First-principles data

We ran PBEsol on NbMo2 in Cmcm (at 6 GPa) and found that its lowest optical phonon at the zone centre (negative if imaginary) is 149.1 cm⁻¹. We ran PET-OMat-S (machine-learned potential) on PdPtSr4 in C2/m and found that its lowest optical phonon at the zone centre (negative if imaginary) is 35.06 cm⁻¹. We ran EAM (force field) on Mo4Ta in R-3m and found that its lowest optical phonon at the zone centre (negative if imaginary) is 147.7 cm⁻¹. We ran r2SCAN on Nb2Au3 in Immm and found that its lowest optical phonon at the zone centre (negative if imaginary) is 61.68 cm⁻¹. We ran r2SCAN on Y6AlGaN2 in Fm-3m (+2.25% shear strain between [110] and [001]) and found that its lowest optical phonon at the zone centre (negative if imaginary) is 45.22 cm⁻¹. When Ag3ZnBa in I4mm is calculated with r2SCAN, the lowest optical phonon at the zone centre (negative if imaginary) is 29.53 cm⁻¹. We ran r2SCAN on RhTi2 in I4/mmm (under biaxial strain of -1.2% in the (001) plane) and found that its lowest optical phonon at the zone centre (negative if imaginary) is 178.2 cm⁻¹. In experiments on unstrained BaWO4 (I41/a), the refractive index is 1.84. When scheelite-type BaWO4 in I41/a (-3% biaxial strain in the (001) plane, other dimensions held) is calculated with r2SCAN, the lowest optical phonon at the zone centre (negative if imaginary) is 55.93 cm⁻¹, the mean electronic relative permittivity is 3.403, the long-wavelength refractive index (mean over directions) is 1.845 and the birefringence (extraordinary less ordinary index) is 0.007. When Sc2Se3 in Pnma (+3% biaxial strain in the (001) plane) is calculated with SevenNet-0 (machine-learned potential), the lowest optical phonon at the zone centre (negative if imaginary) is 14.62 cm⁻¹. When tetragonal perovskite HfSrO3 is calculated with r2SCAN, the lowest optical phonon at the zone centre (negative if imaginary) is -75.20 cm⁻¹, the mean electronic relative permittivity is 4.084, the long-wavelength refractive index (mean over directions) is 2.021 and the birefringence (extraordinary less ordinary index) is 0.027. We ran PBEsol on Sn2Ge2S3Se in Cm (-1% biaxial strain in the (001) plane) and found that its lowest optical phonon at the zone centre (negative if imaginary) is 46.89 cm⁻¹. When Cs2RbTlCl4 in I4/mmm (+2% uniaxial strain along [001], other dimensions held) is calculated with r2SCAN, the lowest optical phonon at the zone centre (negative if imaginary) is -49.68 cm⁻¹.